First-principles data

Formula & Symmetry & System & Method & Remark & Result & measured \\
\hline
zinc oxide (ZnO) & F$\bar{4}$3m, No. 216 & yttrium at the zinc position (Y$_\text{Zn}$), 1/16 substitution & RPBE & doubtful: it includes the strain energy of another functional's geometry & energy of substitution -3.70 eV & - \\
R8 germanium & - & (11$\bar{2}$0)-oriented surface, 16.0 Å thick hydrogen-passivated film & DFT-PBEsol & doubtful & N(E) within ~0.2 eV of E$_{F}$ 0.031 states/eV per atom & - \\
SnCd$_{2}$S$_{3}$ & P$\bar{3}$m1, No. 164 & neutral antisite cadmium on the tin sublattice (Cd$_\text{Sn}$), 24 atoms per supercell & DFT-PBEsol & - & calculated electronic gap between occupied and empty levels 0.000 eV & - \\
L12 FeNi$_{3}$ & - & (111)-oriented surface, 8.1 Å thick film & vdW-DF-C09 & - & work function φ 5.08 eV & - \\
TaNbBr5Cl3 & P1 & - & r2SCAN+SOC & doubtful: it includes the strain energy of another functional's geometry & formation energy per atom -1.32 eV/atom & - \\
Heusler VMn2Al & Fm-3m & Ga substituting for Al, 1 in 8 & DFT-PBEsol & doubtful & energy of substitution 0.21 eV & - \\
gallium (Ga) & Cmce, No. 64 & (010)-oriented surface, 15.3 Å thick film & DFT-PBE & - & N(E) within ~0.2 eV of E$_{F}$ 0.475 states/eV per atom & - \\
C54 titanium disilicide & Fddd, No. 70 & (100)-oriented surface, 3.6 Å thick film & PET-OMat-S (machine-learned potential) & - & surface energy per unit area 1.88 J m-2 & - \\
ordered Mg$_{0.75}$Zn$_{0.25}$O & P$\bar{4}$3m, No. 215 & - & rigid-ion Morse (force field) & - & average volume per atom 12.0 A^3/atom & - \\
C15 Rh$_{2}$Ca & - & platinum at the rhodium position (Pt$_\text{Rh}$), 1/16 substitution & DFT-PBEsol & doubtful: it includes the strain energy of another functional's geometry & energy of substitution -1.04 eV & - \\
Al$_{2}$NiMn & P4/mmm, No. 123 & (110)-oriented surface, 4.0 Å thick film & DFT-PBEsol & - & work function φ 4.59 eV & - \\
LiBC$_{5}$ & Amm2, No. 38 & (010)-oriented surface, 11.5 Å thick film & PBEsol+D3(BJ) & - & ionization energy 5.05 eV & - \\
Cd2SSe & P3m1 & - & HSE06@PBE & - & calculated direct band gap 1.476 eV & - \\
wurtzite gallium nitride & P6$_{3}$mc, No. 186 & (10$\bar{1}$0)-oriented surface, 5.6 Å thick film & revPBE+D3(BJ) & - & calculated band gap 1.88 eV & bulk GaN (2H, P63mc): band gap 3.44 eV (direct) \\
cesium dichloroiodide (CsICl$_{2}$) & R$\bar{3}$m, No. 166 & (10$\bar{1}$0)-oriented surface, 3.6 Å thick film & HSE06@PBE & - & ionization energy 7.37 eV & - \\
SnSSe & P3m1, No. 156 & ultrathin sheet, 2 layers thick & PBE+D3(BJ) & - & CBM depth below vacuum 5.45 eV & - \\
ordered CdTe$_{0.25}$S$_{0.75}$ & P$\bar{4}$3m, No. 215 & - & Stillinger-Weber (force field) & - & ω$_{max}$(Γ) of the simulation cell 366.4 1/cm; enthalpy of mixing ΔH$_{mix}$ from the F$\bar{4}$3m end members CdS and CdTe 33.92 meV/atom & - \\
InNi$_{2}$Zr$_{2}$ & P4/mbm, No. 127 & - & DFT-PBE & - & a 7.222 Å; unit-cell parameter c 3.343 Å; density ρ 7.899 g/cc; mean distance to the closest neighbouring atom 2.670 Å; shortest interatomic distance d$_{min}$ 2.549 Å & - \\
GaAl2N3 & Cm & neutral N vacancy (site 2 of 6), 36-atom cell, from the pure elements & DFT (LDA) & doubtful: it includes the strain energy of another functional's geometry & energy of formation 7.06 eV & - \\
rubidium chloride (RbCl) & Pm$\bar{3}$m, No. 221 & (110)-oriented surface, 13.7 Å thick film & LAK & - & calculated direct band gap 5.154 eV & bulk RbCl (NaCl type, Fm-3m): band gap 8.2 eV \\
HfTiO4 & I41/a & - & MACE-MPA-0 (machine-learned potential) & - & average volume per atom 10.9 A^3/atom & - \\
LuNi2B2C & I4/mmm & (100) surface, 3.5 Å film & MACE-MPA-0 (machine-learned potential) & - & surface energy per unit area 2.02 J m-2 & - \\
wurtzite CdS & P63mc & (10-10) surface, 3.6 Å film & PBE0@PBE & - & ionization energy 6.75 eV & CdS (P63mc): ionisation energy 7.26 eV (photoemission) \\
LaGe$_{2}$NbO$_{8}$ & I$\bar{4}$m2, No. 119 & - & BLYP & - & average volume per atom 13.5 A^3/atom & - \\
Sn$_{2}$CuAgNi$_{4}$ & P4/mmm, No. 123 & antimony at the tin position (Sb$_\text{Sn}$) (14-fold site), with 12.5% antimony & DFT-PBE & - & a 4.235 Å; unit-cell parameter c 6.321 Å; average nearest-neighbor distance at the 14-coordinate dopant site 2.842 Å; ΔV/V (per-atom volumes) 0.094 % & - \\
ordered Sn$_{0.75}$Ge$_{0.25}$Te & Cm, No. 8 & biaxially strained by +1.2% in the (10$\bar{1}$0) plane ({211} in cubic notation) & DFT-PBEsol & - & a 8.809 Å; b-axis length 8.865 Å; unit-cell parameter c 6.230 Å & - \\
zinc metaphosphate (ZnP$_{2}$O$_{6}$) & C2/c, No. 15 & (001)-oriented surface, 4.7 Å thick film & PBE0@PBE & - & ionization energy 10.03 eV & - \\
wurtzite zinc selenide & P6$_{3}$mc, No. 186 & aluminum at the zinc position (Al$_\text{Zn}$), biaxial ε$_{∥}$ = +2% on (0001), 16.7% Al & DFT-PBE & - & a 4.131 Å; unit-cell parameter c 6.660 Å; average nearest-neighbor distance at the 4-coordinate dopant site 2.469 Å; ΔV/V (per-atom volumes) 1.526 % & - \\
ordered Hf$_{0.2}$Zr$_{0.4}$Ti$_{0.4}$N & Cm, No. 8 & neutral antisite titanium on the zirconium sublattice (Ti$_\text{Zr}$) (site 2 of 2), 30-atom supercell, elemental reference states & DFT-r2SCAN & - & energy of formation 0.11 eV & - \\
Heusler SnAg$_{2}$Li & Fm$\bar{3}$m, No. 225 & cadmium at the silver position (Cd$_\text{Ag}$), with 25% cadmium & DFT-PBE & - & N(E) within ~0.4 eV of E$_{F}$ 0.220 states/eV per atom & - \\
wurtzite cadmium oxide & - & (11$\bar{2}$0)-oriented surface, 7.3 Å thick film & DFT-PBEsol & - & calculated band gap 0.70 eV & bulk CdO (phase not stated): band gap 0.84 eV (indirect) \\
NiFe$_{2}$ & P$\bar{3}$m1, No. 164 & (10$\bar{1}$1)-oriented surface, 4.0 Å thick film & DFT-PBEsol & - & magnetization M 2.07 μ_B/atom & - \\